Calculated properties

| formula | symmetry | case | theory | remark | result | expt. |
|---|---|---|---|---|---|---|
| Cd$_{2}$Al$_{3}$InSe$_{8}$ | C2, no. 5 | - | PET-MAD-S 1.6 (machine-learned potential) | - | E$_{f}$ -0.92 eV per atom | - |
| Ta2Re2S7Se | P3m1 | - | DFT (PBE) | - | magnetization M 0.00 μ_B/atom | - |
| ordered Sn$_{0.5}$Si$_{0.5}$O$_{2}$ | Cmmm, no. 65 | +0.5% equibiaxial strain in (010) | GW (G₀W₀@PBE) | - | calculated smallest direct gap 3.963 eV | - |
| ordered Ga$_{0.75}$Al$_{0.25}$P | P3m1, no. 156 | uniaxial [0001] strain of -2% | DFT (PBEsol) | - | V/N 19.9 Å³ per atom | - |
| Al3PAs2 | Imm2 | +1% uniaxial strain along [100] | DFT (PBE) | without LO-TO splitting | highest Γ-point phonon frequency 407 cm^-1 | - |
| Ir2ZnB2 | I4/mmm | - | DFT (PBE) | - | E$_{f}$ -0.30 eV per atom | - |
| TiP-type ZrAs | - | - | DFT (r2SCAN) | without LO-TO splitting | highest Γ-point phonon frequency 260 cm^-1 | - |
| ZnO | P42/mnm | - | DFT (LDA) | - | V/N 12.0 Å³ per atom | ZnO (P63mc): volume 11.90 Å³/atom (298 K, diffraction) |
| CaTi2O5 | Pmmn | - | GFN1-xTB (tight binding) | doubtful: it relaxed to a cell whose proportions differ from the given one's by over 8% | V/N 9.9 Å³ per atom | - |
| Cd$_{4}$S$_{2}$TeSe | Pmm2, no. 25 | Pm ordered phase, 62% dissimilar pairs | SevenNet-0 (machine-learned potential) | - | energy difference ΔE with respect to the Pm arrangement having 46% dissimilar-atom pairs 1.665 meV per atom | - |
| wurtzite CdS | - | - | r²SCAN+rVV10 | - | V/N 25.1 Å³ per atom | volume 25.12 Å³/atom (diffraction) |
| FeNi$_{3}$B$_{2}$ | Fmm2, no. 42 | +1.5% (100) biaxial strain, out-of-plane dimension fixed | DFT (PBE) | - | mean nearest-neighbour distance 2.150 Å; minimum distance from B to its nearest neighbors 2.112 Å; longest B bond length in the first coordination shell 2.181 Å | - |
| BaNi$_{2}$AsSb | I4mm, no. 107 | uniaxial [001] strain of +1.5% | DFT (PBE) | - | DOS within ~0.2 eV of E$_{F}$ 0.711 states/eV per atom; E$_{strain}$ 0.668 meV per atom; uniaxial normal stress (compression negative) 0.578 GPa | - |
| PtTe2 | P-3m1 | -1.5% biaxial strain in the (10-10) plane | DFT (PBEsol) | - | lowest Γ-point phonon frequency excluding acoustic modes (imaginary reported as negative) 105.3 cm^-1 | - |
| Cd$_{3}$Zn$_{3}$STe$_{5}$ | Cm, no. 8 | - | Stillinger-Weber (force field) | without LO-TO splitting | highest Γ-point phonon frequency 389 cm^-1 | - |
| ordered Ge$_{1.5}$Sn$_{1.5}$N$_{4}$ | P$\bar{6}$, no. 174 | - | DFT (PBEsol) | doubtful | harmonic mean of the directional hole effective masses 2.281 m_0 | - |
| Cd$_{2}$SbBr | P3m1, no. 156 | at 2 GPa | PBE+D3(BJ) | - | DOS within ~0.4 eV of E$_{F}$ 0.222 states/eV per atom | - |
| Ba$_{3}$LaPb$_{2}$ | Immm, no. 71 | - | DFT (PBEsol) | - | E$_{f}$ -0.45 eV per atom | - |
| ordered AlSe$_{0.25}$S$_{0.75}$ | Pm, no. 6 | - | DFT (PBEsol) | - | electron effective mass m* 0.94 m_0 | - |
| PbAl$_{2}$ZrO$_{6}$ | Imm2, no. 44 | - | MACE-MPA-0 (machine-learned potential) | - | lowest Γ-point phonon frequency excluding acoustic modes (imaginary reported as negative) -198.9 cm^-1 | - |
| ScIn$_{3}$O$_{6}$ | Cm, no. 8 | - | TPSS | - | V/N 13.2 Å³ per atom | - |
| Sn7ZnO8 | Pmm2 | -1% biaxial strain in the (001) plane | r²SCAN+D3(BJ) | - | a-axis lattice constant 3.777 Å; b lattice parameter 7.485 Å; c lattice constant 9.570 Å; mass density 6.287 g/cm³; mean nearest-neighbour distance 2.149 Å; minimum distance from O to its nearest neighbors 1.991 Å | - |
| BaSrHf2Au4Bi4 | R3m | - | DFT (PBE) | - | DOS within ~0.4 eV of E$_{F}$ 0.488 states/eV per atom | - |
| CdZn$_{2}$SeTe$_{2}$ | Cm, no. 8 | - | MACE-MPA-0 (machine-learned potential) | - | E$_{f}$ -0.54 eV per atom | - |